Calculated properties

Formula, Space group, System, measured, Functional, Remark, Result
rhombohedral Ba₂MnRuO₆, R3̄m, (011̄8) facet, -, r2SCAN, may be polar, specific surface energy 1.11 J m⁻²
orthorhombic Ba₃AlSb₃, Cmce, -, -, r2SCAN, -, ΔHf -1.14 eV per atom
monoclinic LiNb₇O₁₂, P2₁/c, -, -, r2SCAN, -, average volume per atom 12.6 Å³/atom
GdTe3, Cmcm, (010) surface, -, r²SCAN+rVV10, -, E_vac − EF 5.00 eV
L12 PtCu₃, -, (111) facet, -, the study of adsorption in BEEF-vdW (on RPBE's structures), -, Bayesian error estimate σ for the adsorption energy of sulfur (BEEF-vdW) 0.21 eV
cubic Sc₂ZrAg, Fm3̄m, (331) facet, -, r2SCAN, -, specific surface energy 1.34 J m⁻²
rhombohedral La₂MgRuO₆, R3̄, -, -, r2SCAN, -, incompressibility 167 GPa
triclinic Ba₃(PSe₄)(PO₄), P1̄, -, -, DD-r²SCANH with spin-orbit coupling, -, computed band-gap energy 3.09 eV
monoclinic Ga₂O₃, Cc, -, "Ga2O3 (C2/m): Young's modulus 209.3 GPa (single crystal, resonant ultrasound spectroscopy); Ga2O3 (β, C2/m): shear modulus 88 GPa (Voigt average from measured single-crystal stiffnesses)", r²SCAN+rVV10, -, shear modulus 26 GPa; Young's modulus 67 GPa
monoclinic SnTa₂O₆, C2/c, O interstitial, -, "r²SCAN, against HSE06's band edges", -, acceptor level position above Ev 1.57 eV
triclinic Lu₈CoGe₃O₂₀, P1, -, -, HSE06, -, computed minimum direct energy gap 3.08 eV
InAl2As3, Cc, -, -, "r²SCAN, without spin-orbit coupling, over all directions", -, electron band mass 0.12 m₀